{"compound": "dicesium plutonyl tetrachloride (001) surface", "space_group": "#12", "system": "17.7 Å thick film", "method": "HSEsol", "calculated band gap [eV]": 2.86}
{"compound": "AgInSn", "space_group": "F-43m", "system": "(110) surface, 9.3 Å film", "method": "HSE06", "calculated band gap [eV]": 0.00}
{"compound": "Zr3Fe2Cu", "system": "(110) film, t ≈ 9 Å, outermost Cu atoms replaced with Zn", "method": "WC", "calculated band gap [eV]": 0.00}
{"compound": "ordered Al0.5In0.25Ga0.25Te0.25Se0.75", "space_group": "#6", "method": "PBE0", "calculated band gap [eV]": 2.12}
{"compound": "BaNiCu2", "space_group": "#166", "method": "HSE06", "calculated band gap [eV]": 0.00}
{"compound": "HfAuCuZn", "space_group": "#216", "method": "MVS", "calculated band gap [eV]": 0.00}
{"compound": "Ba3Sr2Pt (010) surface", "space_group": "#71", "system": "12.3 Å thick film", "method": "PBEsol", "calculated band gap [eV]": 0.00}
{"compound": "platinum disulphide", "space_group": "#61", "system": "sheet, thickness of 4 layers", "method": "sX-LDA", "calculated band gap [eV]": 1.93, "observed": "PtS2 (1T layered, P-3m1): band gap 1.03 eV (few layers, film, 3.8 nm, 77 K, STS)"}
{"compound": "RuCo4Ni3", "space_group": "Pmm2", "system": "(110) surface, 4.1 Å film", "method": "HSE06", "calculated band gap [eV]": 0.00}
{"compound": "Ga2Al2B2As5P", "space_group": "#5", "method": "r²SCAN", "calculated band gap [eV]": 0.86}
{"compound": "InAu2SnBi (001) surface", "space_group": "#12", "system": "8.1 Å thick film", "method": "r²SCAN+rVV10", "calculated band gap [eV]": 0.00}
{"compound": "VO2", "space_group": "I4/m", "method": "LDA", "calculated band gap [eV]": 0.00, "observed": "VO2 (monoclinic, P21/c): band gap 0.7 eV (low-temperature semiconducting phase)"}